Simulation summary

At the r2SCAN level, ZrNb2Pt [Ama2, orthorhombic] shows a V/N of 18.1 A^3/atom.
According to AM05, Ba2SrCaP2O [Immm] has a V/N of 26.6 A^3/atom.
According to rVV10, C4H11NO2 [P21/c, monoclinic] (at 3 GPa) has a calculated smallest valence-to-conduction band gap at the same k-point of 5.356 eV.
At the r2SCAN level, PbCdSnSe3 [Imm2, orthorhombic] shows a formation energy per atom of -0.56 eV/atom.
According to PBEsol+D3, LiClF [I4/mmm] has a V/N of 14.3 A^3/atom.
At the PBEsol level, CoNi3Al4 [Pmmm, orthorhombic] (+2% biaxial strain in the (100) plane) shows a calculated electronic band gap of 0.00 eV.
At the HSE06 level, Hf3Pd2Al3 [P-62m, hexagonal] (-3% uniaxial strain along [1-100]) shows a D(E) averaged from about 0.2 eV below to about 0.2 eV above E_F of 0.416 states/eV per atom, a ΔE vs. the undeformed cell of 5.905 meV atom⁻¹ and an axial stress under uniaxial loading (tensile positive) of -3.462 GPa.
At the HSE06 level, CoAu2Sn2 [P3m1, trigonal] (remark: without LO-TO splitting) shows a top zone-centre optical mode of 200 cm^-1.
At the AM05 level, RbLiMoO4 [P63, hexagonal] shows a formation energy per atom of -2.18 eV/atom.
According to LDA, YMnFeGe2 [I-4m2, tetragonal] (+0.75% biaxial strain in the (001) plane) has a D(E) averaged from about 0.2 eV below to about 0.2 eV above E_F of 0.515 states/eV per atom, a spin polarisation near the Fermi level of -17.96 %, a largest atomic spin magnetic moment of 2.108 μB, a magnetocrystalline anisotropy energy (MAE, easy axis positive) of 0.091 meV atom⁻¹, an E_MCA/V (easy axis positive) of 0.940 MJ/m³ and an orbital magnetic moment μ_L of the most magnetic species of 0.028 μB.
At the HSE06 level, LuPd3Au [P1, triclinic] shows a calculated electronic band gap of 0.00 eV.
According to rVV10, CS2 [P42/mnm, tetragonal] (+1.5% biaxial strain in the (001) plane) (remark: doubtful) has an electron effective mass m* of 1.04 m_0.
At the r2SCAN level, Pt2NiAg3 [C2/m, monoclinic] shows a density of 13.99 g/cc, a nearest-neighbor distance averaged over all atoms of 2.696 angstrom, a lattice constant a of 9.522 angstrom, a lattice parameter b of 2.779 angstrom, a unit-cell edge length c of 7.688 angstrom and a cell angle beta (conventional cell) of 115.6 deg.
At the r2SCAN level, K3NaAu2As2 [Pm, monoclinic] shows an orientationally averaged effective hole mass (harmonic average) of 1.193 m_0.
According to PBEsol, LuRhH6 [R-3m, rhombohedral] has a formation energy per atom of -0.41 eV/atom.
At the LDA level, Ge5SnS5Se [P3m1, trigonal] (at 6 GPa) shows a V/N of 18.5 A^3/atom.
According to PBEsol, Au2Ge3 [P63/mmc, hexagonal] has a D(E) averaged from about 0.2 eV below to about 0.2 eV above E_F of 0.432 states/eV per atom.
According to HISS, NiPt [P2/m, monoclinic] (+3% uniaxial strain along [001], other dimensions held) has a magnetization M of 0.76 μ_B/atom. Experiment gives unstrained Ni0.5Pt0.5 (alloy, Fm-3m) a saturation moment per atom of 0.22 μB (average moment per atom).
According to HSE06, Fe2Sb3 [R-3c, rhombohedral] (remark: doubtful) has a V/N of 22.2 A^3/atom.
According to MACE-MPA-0 (machine-learned potential), Ca3TeO6 [R-3, rhombohedral] (remark: without LO-TO splitting) has a top zone-centre optical mode of 684 cm^-1.
According to rev-vdW-DF2, PbMgPF [P4/nmm, tetragonal] has a calculated smallest valence-to-conduction band gap at the same k-point of 0.762 eV.
At the PBEsol level, ordered Hf0.25Ti0.75O2 [Cm, monoclinic] (-1% biaxial strain in the (100) plane) shows a V/N of 12.0 A^3/atom.
At the LDA level, La2Ag2AlInGa4 [Pmm2, orthorhombic] shows a calculated electronic band gap of 0.00 eV.
According to PBEsol, CsRbReO4 [I-4, tetragonal] (remark: doubtful) has an orientationally averaged effective hole mass (harmonic average) of 6.213 m_0.